Simulation summary

- ZrBr3 in P63/mcm, +2.4% biaxial strain in the (11-20) plane: optB88-vdW atomic volume 31.9 Å3/atom
- Co4TiGe in P-6m2, No. 187: MACE-MPA-0 (machine-learned potential) atomic volume 11.9 Å3/atom
- Mg2GeSiO6 in Cc, No. 9: DFT (PBE) atomic volume 11.7 Å3/atom
- WMoN2 in P3m1: PET-MAD-S 1.6 (machine-learned potential) atomic volume 10.1 Å3/atom
- SnGeSeTe in Pmc21, -1% biaxial strain in the (100) plane: r²SCAN+rVV10 atomic volume 27.5 Å3/atom
- NaMnTiO4 in Pnma, No. 62: PBE+U atomic volume 11.3 Å3/atom
- PtNi3Ge2Si2 in Pm, No. 6: DFT (PBE) atomic volume 13.8 Å3/atom
- CsRb2FeO3 in C2/m, No. 12: PBE+U atomic volume 22.4 Å3/atom
- CoRuSi2Ge2 in R-3m, No. 166: DFT (PBEsol) atomic volume 14.5 Å3/atom
- Ba2ZrHfO6 in P4/mmm, No. 123: DFT (PBE) atomic volume 15.0 Å3/atom
- zinc-blende ZnS: Stillinger-Weber (force field) atomic volume 19.7 Å3/atom [measured: volume 19.78 Å³/atom (diffraction)]
- Al4P3As in P-4m2, No. 115: DFT (PBEsol) atomic volume 21.1 Å3/atom
- MgSn3O4 in P4mm, No. 99: DFT (LDA) atomic volume 16.8 Å3/atom
- Ti2PtPdSi4 in Pm, No. 6, at 2.5 gigapascals: DFT (PBE) atomic volume 14.7 Å3/atom
- NbTiSiGe in Pmmm, No. 47: DFT (PBEsol) atomic volume 15.6 Å3/atom
- SnGeSi2O8 in Pmmm, No. 47, uniaxial strain ε = +1.6% along [010]: MACE-MPA-0+D3(BJ) (machine-learned potential) atomic volume 9.6 Å3/atom
- Ga5P2As3 in I-4m2, -2.4% biaxial strain in the (001) plane: DFT (PBE) atomic volume 22.1 Å3/atom
- FeNiB in Ima2, No. 46: DFT (PBEsol) atomic volume 8.6 Å3/atom
- InGaAl2O6 in R3, No. 146, at 5 gigapascals: DFT (PBEsol) atomic volume 9.6 Å3/atom
- Cs2PtI6 in Fm-3m, No. 225: DFT (PBEsol) atomic volume 39.9 Å3/atom [measured: volume 38.59 Å³/atom (diffraction)]
- C15 NbCo2 in Fd-3m, No. 227: DFT (PBE) atomic volume 12.6 Å3/atom [measured: volume 12.95 Å³/atom (diffraction)]
- TiNbO4 in Cmmm: DFT (PBEsol) atomic volume 11.0 Å3/atom
- RuCo3Si4 in R3, -4.5% uniaxial strain along [1-100]: SevenNet-0 (machine-learned potential) atomic volume 11.3 Å3/atom
- Co3NiSi8 in C2/m, +2.4% biaxial strain in the (100) plane: DFT (PBE) atomic volume 13.3 Å3/atom